## Al1 Cu1 Ga1 Zr1 in Pmmm
DFT (r2SCAN) results
remark: without LO-TO splitting
highest optical phonon frequency at Γ: 339 cm^-1

## NaGaS2 in P-3m1
PET-MAD-S 1.6 (machine-learned potential) results
remark: without LO-TO splitting
highest optical phonon frequency at Γ: 317 cm^-1

## Ga1 N1 in P4$_{2}$/mnm, at 12 GPa
DFT-PBEsol results
remark: without LO-TO splitting
highest optical phonon frequency at Γ: 785 cm^-1
measured: Ga1 N1 (F-43m) at ambient pressure: highest zone-centre phonon = 552 cm⁻¹

## Cu2 Sc3 Zr1 in P4/mmm, -2.4% biaxial strain in the (001) plane
DFT (r2SCAN) results
remark: without LO-TO splitting
highest optical phonon frequency at Γ: 213 cm^-1

## ordered BeCd$_{0.25}$Zn$_{0.75}$S$_{2}$ in P3m1
PET-MAD-S 1.6 (machine-learned potential) results
remark: without LO-TO splitting
highest optical phonon frequency at Γ: 659 cm^-1

## Ge8SiC in Imm2, -2.4% biaxial strain in the (001) plane
DFT (r2SCAN) results
remark: without LO-TO splitting
highest optical phonon frequency at Γ: 530 cm^-1

## Cu2 La1 Mg1 Zn2 in P-3m1, on the lattice of MgLaAu2Zn2
DFT-PBEsol results
remark: without LO-TO splitting
highest optical phonon frequency at Γ: 208 cm^-1

## Cd2HgZnSe4 in Amm2
DFT (r2SCAN) results
remark: without LO-TO splitting
highest optical phonon frequency at Γ: 193 cm^-1

## Al4 As4 Ga2 N1 P1 in Cm
PET-MAD-S 1.6 (machine-learned potential) results
remark: without LO-TO splitting
highest optical phonon frequency at Γ: 592 cm^-1

## ordered Sn$_{0.5}$Ge$_{0.5}$ in P-3m1, at 4 GPa
DFT-PBEsol results
remark: without LO-TO splitting
highest optical phonon frequency at Γ: 250 cm^-1

## α-ThSi2-type LaSi$_{2}$
PET-MAD-S 1.6 (machine-learned potential) results
remark: without LO-TO splitting
highest optical phonon frequency at Γ: 394 cm^-1

## As1 Ga2 In1 Sb2 in P3m1
DFT (LDA) results
remark: without LO-TO splitting
highest optical phonon frequency at Γ: 226 cm^-1

## CaSn2Se3 in P-3m1
hybrid DFT (HSE06) results
remark: without LO-TO splitting
highest optical phonon frequency at Γ: 211 cm^-1

## Cu1 F6 K2 Na1 in Fm-3m
DFT (r2SCAN) results
remark: without LO-TO splitting
highest optical phonon frequency at Γ: 531 cm^-1

## Nb1 S1 in Pm-3m
SevenNet-0 (machine-learned potential) results
remark: without LO-TO splitting
highest optical phonon frequency at Γ: 133 cm^-1

## Ag2ScF5 in Immm, at 1.5 GPa
DFT-PBEsol results
remark: without LO-TO splitting
highest optical phonon frequency at Γ: 524 cm^-1

## ScZrRuCo in F-43m, on the lattice of ScZrRuIr
DFT-PBEsol results
remark: without LO-TO splitting
highest optical phonon frequency at Γ: 241 cm^-1

## Au6 Nb2 Ta1 in R-3m, at 8 GPa
DFT-PBEsol results
remark: without LO-TO splitting
highest optical phonon frequency at Γ: 208 cm^-1

## In1 P1 in P6$_{3}$/mmc, at 2 GPa
DFT (r2SCAN) results
remark: without LO-TO splitting
highest optical phonon frequency at Γ: 273 cm^-1
measured: In1 P1 (zinc blende, F-43m) at ambient pressure: highest zone-centre phonon = 305 cm⁻¹ (single crystal, 300 K, Raman scattering)

## Ca3 Ga1 O1 in Pm-3m, -0.8% biaxial strain in the (001) plane
HSEsol results
remark: without LO-TO splitting
highest optical phonon frequency at Γ: 321 cm^-1

## NiAgAl4 in P4/mmm
hybrid DFT (HSE06) results
remark: without LO-TO splitting
highest optical phonon frequency at Γ: 335 cm^-1

## Ir1 Ni1 Si2 Zr1 in I-4m2
SevenNet-0 (machine-learned potential) results
remark: without LO-TO splitting
highest optical phonon frequency at Γ: 508 cm^-1

## PtGe2 in Pnnm, -1% biaxial strain in the (001) plane
DFT (r2SCAN) results
remark: without LO-TO splitting
highest optical phonon frequency at Γ: 251 cm^-1

## Bi2 Cs1 Mg4 Sb1 in P4/mmm
r2SCAN+D3(BJ)-ATM results
remark: without LO-TO splitting
highest optical phonon frequency at Γ: 271 cm^-1

## Au1 Ca1 O2 in C2/m
DFT-PBEsol results
remark: without LO-TO splitting
highest optical phonon frequency at Γ: 585 cm^-1

## Mo2 V2 W1 in R-3m
DFT-PBEsol results
remark: without LO-TO splitting
highest optical phonon frequency at Γ: 281 cm^-1

## NbPO5 in P4/nmm
DFT (r2SCAN) results
remark: without LO-TO splitting
highest optical phonon frequency at Γ: 1177 cm^-1

## MgCN2 in R-3m
DFT (r2SCAN) results
remark: without LO-TO splitting
highest optical phonon frequency at Γ: 2176 cm^-1

## InAl3Sb4 in P3m1, +3% biaxial strain in the (11-20) plane
DFT (r2SCAN) results
remark: without LO-TO splitting
highest optical phonon frequency at Γ: 306 cm^-1

## BaCaPt2N2 in P-4m2
DFT-PBEsol results
remark: doubtful: two programs disagree under PBEsol; without LO-TO splitting
highest optical phonon frequency at Γ: 840 cm^-1

## ordered TlAuSe$_{1.5}$S$_{0.5}$ in Amm2, +2.4% uniaxial strain along [010]
DFT (r2SCAN) results
remark: without LO-TO splitting
highest optical phonon frequency at Γ: 307 cm^-1

## BaAgZnAl2 in Imm2
PET-MAD-S 1.6 (machine-learned potential) results
remark: without LO-TO splitting
highest optical phonon frequency at Γ: 282 cm^-1